First-principles data

cubic BaCl2; HSE06@PBE; calculated largest energy gap near the Fermi level: 6.797 eV; calculated HOMO-LUMO gap: 6.797 eV
ClTl (space group Fm-3m), neutral chlorine vacancy (VCl), 32-atom cell; GGA-PBE; calculated largest energy gap near the Fermi level: 1.828 eV; calculated HOMO-LUMO gap: 0.000 eV; vs experiment: undoped ClTl (Pm-3m): band gap = 3.2 eV (single crystal, luminescence excitation spectra)
Hf3O8Zr (space group Amm2), neutral oxygen vacancy (VO) (site 1 of 6), 24-atom cell; GGA-PBEsol; calculated largest energy gap near the Fermi level: 2.826 eV; calculated HOMO-LUMO gap: 1.154 eV
SnSi5C6 (space group Cm), Bi substituting for Sn, 1 in 4; PBE+D3(BJ); calculated largest energy gap near the Fermi level: 1.347 eV; calculated HOMO-LUMO gap: 0.000 eV
SSeW (space group P-6m2); HSE06@PBE; calculated largest energy gap near the Fermi level: 1.023 eV; calculated HOMO-LUMO gap: 1.023 eV; vs experiment: SSeW (P3m1): optical gap = 1.89 eV (film, 1 layer, 4 K, reflectance contrast and photoluminescence)
cubic F6ZnZr; GGA-PBE; calculated largest energy gap near the Fermi level: 6.409 eV; calculated HOMO-LUMO gap: 6.409 eV
O8ScTa2Y (space group P2), neutral oxygen vacancy (VO) (next to 1 Sc, 1 Ta and 1 Y), 24-atom cell; DFT-LDA; calculated largest energy gap near the Fermi level: 2.957 eV; calculated HOMO-LUMO gap: 0.656 eV
MgZnO2 (space group P3m1), Ag substituting for Zn, 1 in 9; GGA-PBE; calculated largest energy gap near the Fermi level: 1.307 eV; calculated HOMO-LUMO gap: 0.000 eV; vs experiment: Mg0.5Zn0.5O (alloy): band gap = 4.5 eV (film, metastable solid solution)
S3SeW2 (space group P3m1), tantalum at the tungsten position (TaW) (next to 3 S and 3 Se), 1 in 8; HSE; calculated largest energy gap near the Fermi level: 0.869 eV; calculated HOMO-LUMO gap: 0.000 eV
HfO4Zr (space group P-4m2), nitrogen at the oxygen position (NO) (10-fold site), 3.12% N; DFT-LDA; calculated largest energy gap near the Fermi level: 3.059 eV; calculated HOMO-LUMO gap: 0.179 eV
MgO3Sn2 (space group P21/m), neutral oxygen vacancy (VO) (next to 4 Sn), 24-atom cell; r2SCANh; calculated largest energy gap near the Fermi level: 1.161 eV; calculated HOMO-LUMO gap: 1.161 eV
InAlCTe (space group R3m); GGA-PBEsol; calculated largest energy gap near the Fermi level: 0.534 eV; calculated HOMO-LUMO gap: 0.534 eV
wurtzite CdS (space group P63mc); PBE0@PBE; calculated largest energy gap near the Fermi level: 2.978 eV; calculated HOMO-LUMO gap: 2.978 eV; vs experiment: band gap = 2.42 eV (hexagonal)
spinel Cr2MnS4 (space group Fd-3m), neutral manganese vacancy (VMn), 28-atom cell; HSE (remark: not the ground state); calculated largest energy gap near the Fermi level: 1.183 eV; calculated HOMO-LUMO gap: 0.000 eV; net spin magnetisation per cell: 37 μ_B; highest spin magnetic moment among all atomic sites: 4.365 μ_B
GeN2OSi (space group Cm), phosphorus at the oxygen position (PO) (next to 2 Si), 1 in 6; HSE06@PBE (remark: doubtful); calculated largest energy gap near the Fermi level: 2.150 eV
La2O3 (space group P-3m1), neutral oxygen vacancy (VO) (4-fold site), under -1% of biaxial strain in the (0001) plane, 30-atom cell; HSE; calculated largest energy gap near the Fermi level: 3.967 eV; calculated HOMO-LUMO gap: 1.128 eV; vs experiment: undoped La2O3 (P-3m1): band gap = 6.0 eV (approximate)
HfS4Sn (space group P3m1), arsenic at the sulfur position (AsS) (site 1 of 4), 1 in 16; r2SCAN+rVV10 (remark: doubtful: the moment doesn't fit the electron count, so bands are partly filled on this k-mesh); calculated largest energy gap near the Fermi level: 0.576 eV; calculated HOMO-LUMO gap: 0.000 eV
Ga3InN4 (space group Pc); GGA-PBEsol; calculated largest energy gap near the Fermi level: 0.902 eV; calculated HOMO-LUMO gap: 0.902 eV; vs experiment: In0.25Ga0.75N (alloy, wurtzite, P63mc): band gap = 2.71 eV (film, spectroscopic ellipsometry)
CdSSe3Zn3 (space group R3m), neutral sulfur vacancy (VS), 32-atom cell; HSE06@PBE; calculated largest energy gap near the Fermi level: 2.487 eV; calculated HOMO-LUMO gap: 2.487 eV
La2NbO8Ta (space group P2), lutetium at the lanthanum position (LuLa) (site 1 of 2), 1 in 4; HSE06@PBE; calculated largest energy gap near the Fermi level: 5.544 eV; calculated HOMO-LUMO gap: 5.544 eV
sphalerite (SZn); PBE+D3(BJ); calculated largest energy gap near the Fermi level: 2.041 eV; calculated HOMO-LUMO gap: 2.041 eV; vs experiment: band gap = 3.7 eV (295 K, optical transmission)
AlInSb2 (space group I-42d); PBE+D3(BJ); calculated largest energy gap near the Fermi level: 0.668 eV; calculated HOMO-LUMO gap: 0.668 eV
Ge3N8Si3 (space group R3), carbon at the nitrogen position (CN) (next to 3 Si), 1 in 16; HSE06@PBE (remark: doubtful); calculated largest energy gap near the Fermi level: 2.205 eV
3R-AgInO2; GGA-PBE; calculated largest energy gap near the Fermi level: 0.204 eV; calculated HOMO-LUMO gap: 0.204 eV; vs experiment: band gap = 1.92 eV (α, delafossite)